Simulation summary

rhombohedral Ni2PtGe4 (#166), (0001) biaxial strain, ε = -1.2%; optPBE-vdW; volume: 15.8 Å³ per atom
tetragonal PbLa3N2 (#139); revTPSS; density of states within about 0.2 eV of the Fermi level: 0.581 states/eV per atom
Zr4CrN5 (R-3m); MACE-MPA-0 (machine-learned potential) (remark: without LO-TO splitting); top optical phonon: 473 cm⁻¹
monoclinic ordered Hf1.5Zr0.5C (#6), uniaxially strained by -1% along [010]; r²SCAN; longest distance from Zr to its first shell of neighbours: 2.324 Å; mean transverse strain: 0.233 %
hexagonal ordered Hf2Te0.5S0.5 (#187), P-6m2-type order, 50% pairs of dissimilar atoms; PET-OMAD-S (machine-learned potential); elastic Debye temperature: 284.5 K
monoclinic Cr2MgCl6 (#12); rVV10 (remark: without LO-TO splitting); top optical phonon: 328 cm⁻¹
orthorhombic copper antimony disulfide (CuSbS2) (#62), P = 3 GPa; evGW@r2SCAN; calculated band gap: 1.42 eV [experimental value: CuSbS2 (Pnma): optical gap = 1.4 eV (taken as an indirect edge, at an unstated temperature, by diffuse reflectance, on a powder)]
zeta-Fe2N-type CV2, P = 5 GPa; GGA-PBEsol; density of states within about 0.4 eV of the Fermi level: 0.646 states/eV per atom
monoclinic CdCuF5 (#12); SevenNet-0 (machine-learned potential); energy of formation: -1.66 eV per atom
Hf4Zr2FeAs2 (Amm2); GGA-PBEsol; volume: 18.4 Å³ per atom
orthorhombic MoLiPO (#51), (100) biaxial strain, ε = +1.2%; vdW-DF2; density of states within about 0.2 eV of the Fermi level: 0.658 states/eV per atom
tetragonal Co4HfGe6 (#121), uniaxially strained by -0.5% along [110]; r²SCAN; lattice constant a: 6.133 Å; lattice constant c: 8.529 Å; density: 8.799 g/cm³; mean distance to the nearest neighbour: 2.336 Å; shortest distance from Hf to its first shell of neighbours: 2.774 Å; longest distance from Hf to its first shell of neighbours: 3.453 Å
orthorhombic V2Pb3SrO8 (#38); GGA-PBEsol; density of states within about 0.4 eV of the Fermi level: 0.281 states/eV per atom; spin polarisation near the Fermi level: 77.21 %; largest spin moment on one atom: 0.837 μB
monoclinic gallium(III) sulfide (#9), [001], [010] shear strain component = +1.12%; r²SCAN; energy relative to the unstrained cell: 0.239 meV/atom; shear stress: 0.318 GPa
rhombohedral BiCsS2 (#160), lattice parameters set to RbBiS2 values; GGA-PBEsol; elastic constant C13: 40.43 GPa; elastic constant C33: 91.06 GPa; elastic constant C44: 30.74 GPa; Poisson's ratio (Hill average): 0.307; longitudinal speed of sound in a polycrystal: 3.743 km/s; transverse speed of sound in a polycrystal: 1.977 km/s
orthorhombic NbFeGe2 (#59), ↑↑↓↓; rev-vdW-DF2; largest spin moment on one atom: 2.127 μB; energy relative to the parallel start: 120.6 meV per Fe atom